| formula | space group | system | theory | remark | result | lab value |
|---|---|---|---|---|---|---|
| Ti2AlO | P6_3/mmc | - | BEEF-vdW | - | atomic volume 13.1 Å3/atom | - |
| Hf4GaSn | P4/mcc | superlattice with 1/1 periodicity | r2SCAN meta-GGA | - | reflectance (589 nm) 41.68 %; index of refraction at 589 nm 3.293; Im(ñ) at 193 nm 2.478 | - |
| HfTiCr4 | F-43m | 1 + 1 superlattice | r2SCAN meta-GGA | - | electronic density of states near the Fermi level (within about 0.4 eV) 0.621 states/eV per atom; GH 72.89 GPa; Young's modulus (Voigt–Reuss–Hill average) 195.7 GPa; Poisson's ratio (Hill) 0.342; polycrystalline longitudinal sound velocity 5.936 km/s; transverse wave speed cT in a polycrystalline solid 2.908 km/s | - |
| ordered Y3Ru2Zn0.5Cd0.5 | P4/mmm | superlattice with 2/2 periodicity | r2SCAN meta-GGA | - | formation energy from the elements -0.40 eV per atom | - |
| Ti4SnSb | P-6m2 | superlattice with 1/1 periodicity | DFT (PBEsol) | - | formation energy from the elements -0.42 eV per atom | - |
| Sr2MnZnO2Se2 | P3m1 | - | N12-SX | - | calculated band gap Eg 2.03 eV | - |
| ordered CuIn0.5Al0.5STe0.5Se0.5 | P1 | superlattice with 3/3 periodicity | DFT (PBEsol) | - | formation energy from the elements -0.50 eV per atom | - |
| Rb2CaMgSb2 | P-4m2 | - | r2SCAN meta-GGA | - | formation energy from the elements -0.86 eV per atom | - |
| Ta3Ti3Ge2 | R-3 | superlattice with 2/2 periodicity | SCAN+rVV10 | doubtful: it includes the strain energy of another functional's geometry | formation energy from the elements -0.35 eV per atom | - |
| ordered Sn0.25Si0.75 | I-42d | - | PET-MAD-S 1.6 (machine-learned potential) | - | atomic volume 23.4 Å3/atom | - |
| Mg4RhNiAuAg | P3m1 | 3 + 3 superlattice | PET-OMat-S (machine-learned potential) | - | atomic volume 16.4 Å3/atom | - |
| ordered Ba0.5Sr0.5AuAs | P-3m1 | superlattice with 1/1 periodicity | MACE-MPA-0 (machine-learned potential) | - | bulk elastic modulus 53 GPa | - |
| MgTaPtAu | P4/mmm | superlattice with 2/2 periodicity | r2SCAN meta-GGA | - | formation energy from the elements -0.53 eV per atom | - |
| MoWAl10 | P312 | 1 + 1 superlattice | HSE06 hybrid DFT | - | atomic volume 15.2 Å3/atom | - |
| B19 TiAu | Pmma | - | LDA (VWN) | doubtful: the result may owe much to the strain of another method's geometry | net magnetization 0.23 μ_B/atom | - |
| Ag2AlGaS4 | P3m1 | 2 + 2 superlattice | DFT (PBEsol) | - | CBM effective mass 0.40 m_0 | - |
| CeAuGe | P6_3mc | - | PBEsol+SOC | - | net magnetization 0.32 μ_B/atom | - |
| paramontroseite vanadium dioxide | - | - | r2SCAN meta-GGA | - | unit cell dimension a 9.288 Å; lattice constant b 2.835 Å; unit-cell parameter c 4.807 Å; density 4.353 g cm⁻³; mean NN distance 1.845 Å; average distance between V and its 6 nearest neighbours 1.929 Å | a = 9.39, b = 2.93, c = 4.89 Å (diffraction, on the paper's own axes), density = 4 g/cm³ (paramontroseite, orthorhombic) |
| Y2FeAg | P4/mmm | - | DFT (PBEsol) | - | unit cell dimension a 3.321 Å; unit-cell parameter c 7.325 Å; density 7.021 g cm⁻³; mean NN distance 2.914 Å; average distance between Ag and its 14 nearest neighbours 3.255 Å | - |
| ordered CdS0.5Se0.25Te0.25 | I-4 | - | SevenNet-0 (machine-learned potential) | - | bulk elastic modulus 42 GPa | - |
| ordered BaAg2ZnSi0.5Ge0.5 | Pmm2 | superlattice with 1/1 periodicity | PET-OMat-S (machine-learned potential) | doubtful: it relaxed to a cell whose proportions differ from the given one's by over 8% | GH 14.53 GPa; Young's modulus (Voigt–Reuss–Hill average) 39.78 GPa; Poisson's ratio (Hill) 0.369; polycrystalline longitudinal sound velocity 3.260 km/s; transverse wave speed cT in a polycrystalline solid 1.487 km/s; Debye temperature from elastic constants 173.8 K | - |
| TaNbFe | Fmmm | - | DFT (PBEsol) | - | formation energy from the elements -0.13 eV per atom | - |
| Nb6CoRh | P-4m2 | superlattice with 2/2 periodicity | DFT (PBEsol) | - | formation energy from the elements -0.17 eV per atom | - |
| ordered Ta1.5Nb1.5Te | R32 | superlattice with 1/1 periodicity | PBEsol+DMFT | - | largest long-lived d-shell local moment in the paramagnetic state 0.061 μ_B; maximum short-time (τ = 0) d-shell moment 1.720 μ_B; quasiparticle mass enhancement 1/Z 1.050 | - |